* Sr2Ge4Sb3As (Cm): r2SCAN volume 28 Å³ per atom
* Ga3AlN2Sb2 (P3m1, trigonal): PBEsol (remark: doubtful: it relaxed to a cell whose proportions differ from the given one's by over 8%) volume 17 Å³ per atom
* GaBAs2 (P3m1, trigonal), under biaxial strain of -1.2% in the (0001) plane: PET-OMAD-S+D3(BJ) (machine-learned potential) volume 17 Å³ per atom
* Mn (R-3m, rhombohedral), pressurized to 10 GPa: HSE06 volume 10 Å³ per atom [lab value: Mn (I-43m) at ambient pressure: volume 12.21 Å³/atom (298 K, diffraction)]
* MgTiGa2 (P4/mmm, tetragonal), -0.8% strain applied along the [001] axis: LDA volume 16 Å³ per atom
* CdHgSe2 (Cm, monoclinic): N12 volume 29 Å³ per atom
* Cu2InGaTe4 (I-4, tetragonal), pressurized to 8 GPa: MS0 volume 25 Å³ per atom
* LaWN3 (P21/m, monoclinic): LDA volume 16 Å³ per atom
* Cd4Br3Cl5 (Pm, monoclinic): PET-OMAD-S+D3(BJ) (machine-learned potential) volume 25 Å³ per atom
* chalcopyrite ZnSiN2, under biaxial strain of +1.2% in the (001) plane: PBEsol volume 10 Å³ per atom
* CaLa2Ru (P4/mmm): optB88-vdW volume 32 Å³ per atom
* H2AsPZrO6 (P3): rVV10 volume 13 Å³ per atom
* V5Au (Cmmm, orthorhombic): PBEsol volume 14 Å³ per atom
* WTi2Al (P42/mmc, tetragonal): r2SCAN-L volume 16 Å³ per atom
* Sc3In2Al (P4/mmm, tetragonal): HSEsol volume 21 Å³ per atom
* MgZn2WAs4 (I-42m, tetragonal): r2SCAN volume 24 Å³ per atom
* GaS (R3m, rhombohedral): r2SCAN+D3(BJ) volume 21 Å³ per atom [lab value: GaS (P63/mmc): volume 21.57 Å³/atom (diffraction)]
* YAl2 (P6/mmm): MACE-MPA-0 (machine-learned potential) volume 21 Å³ per atom
* BeAg2Br4 (I-42m, tetragonal): M06-SX volume 29 Å³ per atom
* Zr3Au (P4/mmm, tetragonal): MS2 volume 21 Å³ per atom [lab value: Zr3Au (Pm-3n): volume 20.64 Å³/atom (diffraction)]
* CdHgZn5Te7 (R3m): CAM-B3LYP volume 31 Å³ per atom
* RbAgSe (P63/mmc): HSE06 volume 30 Å³ per atom
* TiIrRhPt (Pmmm, orthorhombic), +3% strain applied along the [100] axis: r2SCAN volume 15 Å³ per atom
* AlB2-type ZrB2, under biaxial strain of +0.5% in the (10-10) plane: MACE-MPA-0 (machine-learned potential) volume 11 Å³ per atom [lab value: unstrained ZrB2 (P6/mmm): volume 10.18 Å³/atom (diffraction)]